At the MACE-MPA-0 (machine-learned potential) level, trigonal Au3CsTe2 (P-3m1, No. 164) (remark: doubtful: it relaxed to a cell whose proportions differ from the given one's by over 8%) shows an enthalpy of formation of -0.4 eV/atom. At the r2SCAN level, orthorhombic NiZr3N (Cmcm, No. 63) shows a DOS near EF (about ±0.4 eV) of 0.566 states/eV per atom and an ω_max(Γ) of the simulation cell of 487.6 cm⁻¹. According to LDA, cubic RhTi2 (Fd-3m, No. 227) has a volume of 14 Å^3/atom. At the PBEsol level, tetragonal Mo2ScSi2 (P4/mbm, No. 127) shows an enthalpy of formation of -0.5 eV/atom. At the PBEsol level, In3SiCN3 (Pm) shows an electron band mass of 0.13 m₀. According to r2SCAN+SOC, trigonal VTiHfN3 (P3m1, No. 156) has an enthalpy of formation of -1.6 eV/atom. According to r2SCAN+D3(BJ), rhombohedral P2Te2S (R-3m, No. 166) has a lowest zone-center optical phonon frequency (negative if imaginary) of 52.74 cm⁻¹. At the r2SCAN-L level, tetragonal WTiNaKN4 (I-4, No. 82) shows an electron band mass of 1.18 m₀. At the PBEsol level, rutile SnO2 (P42/mnm) shows a lowest zone-center optical phonon frequency (negative if imaginary) of 102.8 cm⁻¹. According to MS2, hexagonal SnV4B2Se (P-6m2, No. 187) (constrained to the V4SnC2Se lattice) has a theoretical Eg of 0.0 eV. At the r2SCAN+D3(BJ) level, VPt2S6 (C2/m) (on the lattice of SnPt2S6) (remark: doubtful: the run may have ended in a false, metastable or unconverged electronic or spin state) shows a lowest zone-center optical phonon frequency (negative if imaginary) of -453.0 cm⁻¹. At the HSE12 level, Ga3P2As (P-4m2) (on the lattice of In3P2As) shows a theoretical direct band gap of 0.559 eV. According to r2SCAN, monoclinic MgSbSe2I (C2/m, No. 12) (+1.6% strain along the [100] axis, no transverse cell relaxation) has a static dielectric constant ε0 of 22. According to LDA, hexagonal Nb3Ta4 (P6/mmm, No. 191) (ε_biax = -3.6% in the (0001) plane, all other strains zero) has a theoretical Eg of 0.0 eV. According to r2SCAN, tetragonal Zn2ZrSi (P4/mmm, No. 123) (constrained to the TiZn2Si lattice) has a mean nearest-neighbor separation of 2.659 Å and an average distance from the Zr site to its 12 nearest neighbors of 2.708 Å. At the MACE-MPA-0 (machine-learned potential) level, cubic NiRhMo6 (Pm-3, No. 200) shows an enthalpy of formation of 0.0 eV/atom. At the r2SCAN level, orthorhombic MoNb (Imma, No. 74) shows a DOS near EF (about ±0.2 eV) of 0.582 states/eV per atom, an average Fermi velocity of 6.793 10⁵ m/s, an isotropically averaged Drude plasma energy of 7.219 eV and a ⟨ρλ⟩ (orientational average) of 7.938 10⁻¹⁶ Ω m². At the r2SCAN level, orthorhombic Al2In2NP3 (Pmm2, No. 25) (+3% strain along the [010] axis, no transverse cell relaxation) shows an E_strained − E_unstrained of 9.411 meV atom⁻¹ and a uniaxial tensile stress (negative in compression) of 4.883 GPa. At the PBEsol level, rhombohedral CdBe3Se2Te2 (R3m, No. 160) shows an enthalpy of formation of -0.5 eV/atom. At the WC level, C54 TiGe2 (Fddd) (-1% uniaxial strain along [001]) shows a DOS near EF (about ±0.2 eV) of 0.358 states/eV per atom. At the HLE16 level, MgCN2 (R-3m) (-1.6% uniaxial strain along [11-20]) shows a theoretical Eg of 4.4 eV. At the HSE06 level, tetragonal Sn2CaSb (P4/mmm, No. 123) shows an enthalpy of formation of -0.4 eV/atom. According to PBEsol, Pb4GeSn3 (Amm2) (-1.6% biaxial strain in the (010) plane) (remark: without LO-TO splitting) has an ω_max(Γ) of 190 cm⁻¹. According to PBEsol, tetragonal GaHg3Sr (I4mm, No. 107) (constrained to the SrZn3Ga lattice) (remark: without LO-TO splitting) has an ω_max(Γ) of 292 cm⁻¹. At the HSE06 level, MnPt2Ga (Fm-3m) shows a theoretical Eg of 0.0 eV. At the HSE06 level, tetragonal SnGaAlMgAs4 (I-4, No. 82) (P = 3 GPa) shows a lowest zone-center optical phonon frequency (negative if imaginary) of 70.58 cm⁻¹. According to HSE06, orthorhombic Cu3BaO4 (Cmmm, No. 65) (remark: doubtful) has a net magnetization of 0.1 Bohr magnetons per atom. According to LDA, Nb2Mo4CuPt (Pmmm) has a DOS near EF (about ±0.2 eV) of 1.095 states/eV per atom. According to r2SCAN, ScMo5 (C2/m) (-0.75% biaxial strain in the (001) plane) has a DOS near EF (about ±0.2 eV) of 0.657 states/eV per atom, an E_strained − E_unstrained of 2.338 meV atom⁻¹ and an average in-plane stress (σxx + σyy)/2 (tensile > 0) of -3.062 GPa. At the DD-RSH-CAM level, Cs3AuI2 (I4/mmm) shows a theoretical direct band gap of 4.594 eV. According to PBEsol, orthorhombic CuNaSe (Cmcm, No. 63) (P = 8 GPa) has a volume of 17 Å^3/atom. In experiments on CuNaSe (P4/nmm) at ambient pressure, the volume is 19.11 Å³/atom (diffraction). At the r2SCAN level, tetragonal CuCdPt2 (P4/mmm, No. 123) shows a phonon-limited basal-plane resistivity at room temperature of 3.995 μΩ cm, a ρph(300 K) along c of 4.398 μΩ cm, an electron-phonon coupling constant λ of 0.176 and a conduction-electron mean free path at room temperature of 26.04 nm.